First-principles data

Crystal & Symmetry & Case & measured & Functional & Remark & Result \\
\hline
rhombohedral Cu$_{2}$FeSn$_{3}$S$_{8}$ & R$\bar{3}$m, no. 166 & - & Cu2FeSn3S8 (rhodostannite, I41/a): density = 4.79 g/cm³ & r2SCAN+rVV10 & - & crystal density 4.95 g/cm^3; ΔE vs. competing phases 2 meV per atom; atomisation energy per atom 3.93 eV atom⁻¹ \\
tetragonal Ga$_{4}$SnBi$_{2}$Te & I$\bar{4}$2m, no. 121 & - & - & r2SCAN+rVV10 & with spin-orbit coupling & ΔE vs. competing phases 41 meV per atom \\
Er3Pd8Sb4 & Fm-3m & (331) surface & - & r2SCAN & - & surface energy γ 1.21 J m⁻² \\
Rb2Cd5As4 & Cmcm & - & - & r2SCAN & - & total magnetic moment per atom 0.00 μ_B/atom \\
Y2AuS & Cmcm & (010) surface & - & r2SCAN & - & H adsorption energy (r2SCAN) 0.06 eV; S adsorption energy (r2SCAN) -1.61 eV; r2SCAN adsorption energy of H relative to that of S 1.67 eV \\
rhombohedral Zr$_{2}$PS$_{2}$ & R$\bar{3}$m, no. 166 & - & - & r2SCAN+rVV10 & - & total magnetic moment per atom 0.00 μ_B/atom \\
orthorhombic Sc$_{5}$Sb$_{2}$Se & Pnma, no. 62 & - & - & r2SCAN+rVV10 & - & E$_{form}$ -1.14 eV atom⁻¹ \\
tetragonal HfCo$_{2}$B$_{2}$ & I4/mmm, no. 139 & - & - & r2SCAN & - & total magnetic moment per atom 0.00 μ_B/atom \\
rhombohedral NaLuS$_{2}$ & R$\bar{3}$m, no. 166 & - & volume = 21.69 Å³/atom (300 K, diffraction) & r2SCAN & - & cell volume per atom 21.6 Å³/atom \\
kurgantaite (SrCaB$_{5}$O$_{9}$Cl·H$_{2}$O) & - & - & - & HSE06 & - & hole Fermi surface complexity factor (HSE06) 1.9; minimum effective mass of holes over all directions at the HSE06 level 1.83 m_0; HSE06-calculated hole mass m$_{h}$ along the highest-mass direction 44.3 m_0; smallest HSE06 direct gap between the top two valence bands near the band edge 0.19 eV; assured HSE06 complexity factor for holes 1.8; assured DOS mass m$_{d}$* for holes from HSE06 4.43 m_0 \\
monoclinic ordered K$_{0.5}$Na$_{1.5}$Al$_{2}$Se$_{3}$ & C2/m, no. 12 & - & - & HSE06 & - & theoretical bandgap energy 2.65 eV \\
Cs3InAs2 & Ibam & - & - & r2SCAN+rVV10 & - & E$_{form}$ -0.63 eV atom⁻¹ \\
orthorhombic Mg$_{4}$NiSn(011) & Immm, no. 71 & - & - & the study of adsorption in HSE06 (starting from r2SCAN's structures) & - & OH adsorption energy (HSE06) -1.63 eV \\
Li2Pb2S3 & P-3m1 & - & - & G0W0 from r2SCAN (with r2SCAN's spin-orbit coupling added) & - & theoretical minimum direct band gap (G0W0+SOC) 1.72 eV; smallest vertical gap minus band gap by single-shot GW including spin-orbit effects 0.17 eV \\
trigonal AgAsTeO$_{6}$ & P312, no. 149 & - & - & r2SCAN & - & B$_{0}$ 92 GPa \\
monoclinic C$_{6}$H$_{5}$O$_{4}$N$_{2}$F & P2$_{1}$/c, no. 14 & - & - & r2SCAN+rVV10 & - & crystal density 1.86 g/cm^3; ΔE vs. competing phases 192 meV per atom; atomisation energy per atom 5.07 eV atom⁻¹ \\
Mg5SeS4 & I4/mmm & - & - & HSE06 & - & cell volume per atom 18.1 Å³/atom \\
triclinic Li$_{3}$Cr$_{2}$(PO$_{4}$)$_{2}$F$_{2}$ & P$\bar{1}$, no. 2 & - & - & r2SCAN+U & - & cell volume per atom 10.6 Å³/atom \\
monoclinic ordered GeTe$_{0.75}$Se$_{0.25}$(010) & P2/c, no. 13 & - & - & band alignment in G0W0 (on r2SCAN's bands) & about 0.4 eV more on a face of like energy; the crystal distorts in a learned potential & conduction-band margin for H₂ generation at pH 7 from one-shot GW -0.41 eV \\
hexagonal Co$_{2}$SbSe & P$\bar{6}$m2, no. 187 & - & - & r2SCAN+rVV10 & - & largest local moment 1.49 μ_B; μ$_{0M}$ 0.46 T; absolute spin polarisation at the Fermi level 45 %; min(E$_{non}$-FM) − E$_{FM}$ 4.5 meV per magnetic atom \\
cubic ZrTaCo$_{4}$(210) & F$\bar{4}$3m, no. 216 & - & - & r2SCAN & - & electron work function 3.98 eV \\
cubic LiPdAl$_{2}$(111) & Fm$\bar{3}$m, no. 225 & - & - & PBEsol & - & surface energy γ 1.31 J m⁻² \\
Cd4Te3S & Pmm2 & - & - & HSE06 & - & hole Fermi surface complexity factor (HSE06) 1.1; minimum effective mass of holes over all directions at the HSE06 level 0.19 m_0; HSE06-calculated hole mass m$_{h}$ along the highest-mass direction 1.49 m_0; smallest HSE06 direct gap between the top two valence bands near the band edge 0.11 eV; assured HSE06 complexity factor for holes 1.1; assured DOS mass m$_{d}$* for holes from HSE06 0.44 m_0 \\
orthorhombic KNb$_{3}$O$_{8}$ & Cmcm, no. 63 & - & - & r2SCAN & - & position of the hole polaron level relative to the valence band edge 1.69 eV; self-trapping energy for holes 0.64 eV; STH level depth on oxygen 1.69 eV \\